Simulation summary

PET-OMat-S (machine-learned potential) run on aluminum antimonide (AlSb) finished: modulus of rigidity (Hill average) = 27.91 GPa, Young's modulus (Voigt–Reuss–Hill average) = 70.40 GPa, stiffness matrix element C11 = 74.55 GPa, stiffness matrix element C12 = 36.45 GPa, stiffness matrix element C44 = 36.04 GPa, VRH Poisson's ratio = 0.261 [lab value: shear modulus 33 GPa (polycrystal, 298 K), Young's modulus 79.4 GPa (zincblende, isotropic polycrystal average), C11 87.7 GPa, C12 44.3 GPa (cubic ZnS structure), C44 41.6 GPa (300 K), Poisson's ratio 0.33 (zincblende)]
GGA-PBE run on trigonal cadmium zinc sulfide CdZn3S4 (P3m1) finished: modulus of rigidity (Hill average) = 26.87 GPa, Young's modulus (Voigt–Reuss–Hill average) = 70.72 GPa, stiffness matrix element C11 = 99.68 GPa, stiffness matrix element C12 = 47.72 GPa, stiffness matrix element C13 = 39.28 GPa
PET-OMAD-S (machine-learned potential) run on trigonal Ca6Bi3Br2Cl (P31m) finished: modulus of rigidity (Hill average) = 6.77 GPa, Young's modulus (Voigt–Reuss–Hill average) = 18.71 GPa, stiffness matrix element C11 = 40.83 GPa, stiffness matrix element C12 = 17.55 GPa, stiffness matrix element C13 = 18.91 GPa, stiffness matrix element C33 = 44.84 GPa
SevenNet-l3i5+D3(BJ) (machine-learned potential) run on monoclinic scandium aluminum nitride Sc5AlN6 (P2/m) finished: modulus of rigidity (Hill average) = 137.6 GPa, Young's modulus (Voigt–Reuss–Hill average) = 340.7 GPa
MACE-MPA-0 (machine-learned potential) run on rhombohedral zirconium vanadium nitride ZrVN2 (R-3m) finished: modulus of rigidity (Hill average) = 98.84 GPa, Young's modulus (Voigt–Reuss–Hill average) = 258.4 GPa, stiffness matrix element C11 = 343.8 GPa, stiffness matrix element C12 = 153.7 GPa, stiffness matrix element C13 = 161.5 GPa, stiffness matrix element C33 = 367.8 GPa
GGA-PBE run on tetragonal tungsten trioxide (P4/nmm) finished: modulus of rigidity (Hill average) = 90.86 GPa, Young's modulus (Voigt–Reuss–Hill average) = 228.2 GPa, total-energy difference E − E_Pm-3m = -23.72 meV per atom
PET-MAD-S 1.6+D3(BJ) (machine-learned potential) run on kyanite (Al2SiO5) (P-1) finished: modulus of rigidity (Hill average) = 131.6 GPa, Young's modulus (Voigt–Reuss–Hill average) = 318.6 GPa [lab value: shear modulus 96.6 GPa (kyanite, 298 K); Al2SiO5 (sillimanite, Pnma): Young's modulus 236 GPa (single crystal, isotropic average)]
GGA-PBE run on trigonal Cd4SSe2Te (P3m1) finished: modulus of rigidity (Hill average) = 13.99 GPa, Young's modulus (Voigt–Reuss–Hill average) = 37.90 GPa, stiffness matrix element C11 = 62.92 GPa, stiffness matrix element C12 = 36.17 GPa, stiffness matrix element C13 = 30.19 GPa, stiffness matrix element C33 = 71.80 GPa
MACE-MPA-0 (machine-learned potential) run on cubic tin nitride (Sn3N4) (I-43d) finished: modulus of rigidity (Hill average) = 39.65 GPa, Young's modulus (Voigt–Reuss–Hill average) = 106.3 GPa, total-energy difference E − E_P31c = 21.14 meV per atom, VRH Poisson's ratio = 0.341, empirically estimated Vickers hardness = 5.987 GPa [lab value: Sn3N4 (Fd-3m): nanoindentation hardness 13 GPa (polycrystal, load 0.003 N, nanoindentation); Sn3N4 (γ, spinel, Fd-3m): shear modulus 64 GPa (nanoindentation)]
PET-OMat-S (machine-learned potential) run on trigonal niobium germanide Nb2Ge (P-3m1) finished: modulus of rigidity (Hill average) = 29.76 GPa, Young's modulus (Voigt–Reuss–Hill average) = 83.80 GPa, stiffness matrix element C11 = 216.3 GPa, stiffness matrix element C12 = 118.8 GPa, stiffness matrix element C13 = 107.7 GPa, stiffness matrix element C33 = 265.8 GPa
SevenNet-0 (machine-learned potential) run on orthorhombic Ti2NF2Cl (Pmmm) finished: modulus of rigidity (Hill average) = 53.87 GPa, Young's modulus (Voigt–Reuss–Hill average) = 141.2 GPa, VRH Poisson's ratio = 0.311, longitudinal wave velocity of the polycrystalline aggregate = 7.268 km/s, transverse acoustic velocity v_T in polycrystalline form = 3.810 km/s, Debye temperature derived from elastic moduli = 530.7 K
PET-OMAD-S (machine-learned potential) run on orthorhombic Cd3PSb (Cmme) finished: modulus of rigidity (Hill average) = 7.28 GPa, Young's modulus (Voigt–Reuss–Hill average) = 20.58 GPa
GGA-PBEsol run on Hg2Ta2O7 (Fd-3m) finished: modulus of rigidity (Hill average) = 76.42 GPa, Young's modulus (Voigt–Reuss–Hill average) = 199.2 GPa, stiffness matrix element C11 = 260.2 GPa, stiffness matrix element C12 = 122.8 GPa, stiffness matrix element C44 = 82.03 GPa
PET-OMat-S (machine-learned potential) run on monoclinic Nb3CrC2N2 (Cm) finished: modulus of rigidity (Hill average) = 159.9 GPa, Young's modulus (Voigt–Reuss–Hill average) = 405.9 GPa, VRH Poisson's ratio = 0.269, longitudinal wave velocity of the polycrystalline aggregate = 8.257 km/s, transverse acoustic velocity v_T in polycrystalline form = 4.639 km/s, Debye temperature derived from elastic moduli = 697.6 K
rev-vdW-DF2 run on half-Heusler ScAuSn finished: modulus of rigidity (Hill average) = 45.71 GPa, Young's modulus (Voigt–Reuss–Hill average) = 117.7 GPa, stiffness matrix element C11 = 137.8 GPa, stiffness matrix element C12 = 69.46 GPa, stiffness matrix element C44 = 55.55 GPa
optB88-vdW run on trigonal HgCd3S3Se (P3m1) finished: modulus of rigidity (Hill average) = 13.71 GPa, Young's modulus (Voigt–Reuss–Hill average) = 37.73 GPa, stiffness matrix element C11 = 70.17 GPa, stiffness matrix element C12 = 43.96 GPa, stiffness matrix element C13 = 36.96 GPa
PET-OMat-S (machine-learned potential) run on HfMoN2 (P-6m2) finished: modulus of rigidity (Hill average) = 145.4 GPa, Young's modulus (Voigt–Reuss–Hill average) = 370.5 GPa, stiffness matrix element C11 = 406.7 GPa, stiffness matrix element C12 = 129.6 GPa, stiffness matrix element C13 = 225.8 GPa, stiffness matrix element C33 = 575.3 GPa
PET-OMat-S (machine-learned potential) run on monoclinic Sn3Ge4S7 (C2/m) finished: modulus of rigidity (Hill average) = 30.83 GPa, Young's modulus (Voigt–Reuss–Hill average) = 75.30 GPa, VRH Poisson's ratio = 0.221, longitudinal wave velocity of the polycrystalline aggregate = 4.310 km/s, transverse acoustic velocity v_T in polycrystalline form = 2.579 km/s, Debye temperature derived from elastic moduli = 301.9 K
GFN1-xTB (tight binding) run on rock-salt aluminum arsenide (Fm-3m) finished: modulus of rigidity (Hill average) = 34.93 GPa, Young's modulus (Voigt–Reuss–Hill average) = 92.84 GPa, E − E_WZ = -87.84 meV per atom, VRH Poisson's ratio = 0.329, longitudinal wave velocity of the polycrystalline aggregate = 5.179 km/s, transverse acoustic velocity v_T in polycrystalline form = 2.615 km/s [lab value: AlAs (F-43m): shear modulus 42.4 GPa, Young's modulus 116 GPa, longitudinal speed of sound 5.7 km/s (approximate, derived from GaAs/AlAs superlattice line frequencies with elastic model, along growth axis, Raman folded acoustic phonons); AlAs (zincblende, F-43m): Poisson's ratio 0.3]
GFN1-xTB (tight binding) run on diamond (carbon) finished: modulus of rigidity (Hill average) = 508.3 GPa, Young's modulus (Voigt–Reuss–Hill average) = 1155 GPa, relative energy E_rel vs. the R-3m (form 1) polymorph = -212.4 meV per atom, VRH Poisson's ratio = 0.137, empirically estimated Vickers hardness = 76.75 GPa [lab value: shear modulus 535.7 GPa (diamond, isotropic polycrystal average), Young's modulus 1200 GPa (diamond, natural diamond), Poisson's ratio 0.07 (diamond, 298 K), Vickers hardness 7000 kgf/mm² (diamond)]
PET-OMat-S (machine-learned potential) run on tetragonal rhenium phosphide Re3P (I-42m) finished: modulus of rigidity (Hill average) = 88.71 GPa, Young's modulus (Voigt–Reuss–Hill average) = 240.1 GPa, stiffness matrix element C11 = 440.8 GPa, stiffness matrix element C12 = 244.4 GPa, stiffness matrix element C13 = 180.4 GPa, stiffness matrix element C33 = 385.0 GPa
MACE-MPA-0 (machine-learned potential) run on Mn4Bi3As (P-6m2) finished: modulus of rigidity (Hill average) = 26.84 GPa, Young's modulus (Voigt–Reuss–Hill average) = 70.05 GPa, stiffness matrix element C11 = 89.75 GPa, stiffness matrix element C12 = 44.36 GPa, stiffness matrix element C13 = 48.91 GPa, stiffness matrix element C33 = 75.84 GPa
AM05 run on rutile SnO2 (P42/mnm) finished: modulus of rigidity (Hill average) = 78.21 GPa, Young's modulus (Voigt–Reuss–Hill average) = 204.2 GPa, stiffness matrix element C11 = 201.8 GPa, stiffness matrix element C12 = 151.9 GPa, stiffness matrix element C13 = 132.3 GPa [lab value: shear modulus 101.8 GPa (single crystal, average of measured elastic constants), Young's modulus 233 GPa, C11 262 GPa (single crystal, ultrasonic pulse superposition), C12 177.2 GPa (single crystal), C13 155.5 GPa (single crystal)]
GGA-PBEsol run on hexagonal hafnium titanate (HfTiO4) (P63) finished: modulus of rigidity (Hill average) = 15.56 GPa, Young's modulus (Voigt–Reuss–Hill average) = 44.05 GPa, stiffness matrix element C11 = 109.2 GPa, stiffness matrix element C12 = 77.94 GPa, stiffness matrix element C13 = 74.75 GPa